Within PET-OMAD-S+D3(BJ) (machine-learned potential), cubic SrTiO3 (Pm-3m) is found to have a volume per atom of 11.5 A^3/atom. Measurements on it find a volume of 11.85 Å³/atom (diffraction).
2H-gallium arsenide was studied in PET-OMat-S (machine-learned potential), where its volume per atom equals 23.8 A^3/atom. As measured, GaAs (F-43m) has a volume of 22.59 Å³/atom (diffraction).
cubic Ti₃Co₃B (Fd3̄m) was studied in DFT (PBE), where its volume per atom equals 12.7 A^3/atom.
Ga5PAs4 (R3m) (+1% biaxial strain in the (0001) plane) was studied in CHGNet 0.3.0 (machine-learned potential), where its volume per atom equals 23.1 A^3/atom.
tetragonal zinc germanium arsenide (P4̄m2) was studied in PBE+rVV10L, where its volume per atom equals 23.2 A^3/atom. In experiments on ZnGeAs2 (I-42d), the volume is 22.40 Å³/atom (diffraction).
zinc telluride was studied in r2SCAN meta-GGA, where its volume per atom equals 28.2 A^3/atom. Experimentally, it has a volume of 28.22 Å³/atom (diffraction).
hexagonal La₂Mn₂I (P6̄m2) was studied in DFT (PBEsol), where its volume per atom equals 24.5 A^3/atom.
orthorhombic Cd₄Se₂STe (Pmm2) (-3% uniaxial strain along [100]) was studied in Stillinger-Weber (force field), where its volume per atom equals 28.0 A^3/atom.
tetragonal GeBiGaS₄ (I4̄m2) was studied in PET-OMat-S (machine-learned potential), where its volume per atom equals 22.3 A^3/atom.
Within GFN1-xTB (tight binding), In2Ga3AlN6 (Cm) (-1.2% biaxial strain in the (100) plane) is found to have a volume per atom of 13.9 A^3/atom.
Within DFT (PBE), SrAl2HfO6 (Imm2) (-3% uniaxial strain along [100]) is found to have a volume per atom of 10.5 A^3/atom.
Within DFT (PBE), tetragonal Cu₂ZnSnO₄ (I4̄) is found to have a volume per atom of 13.6 A^3/atom.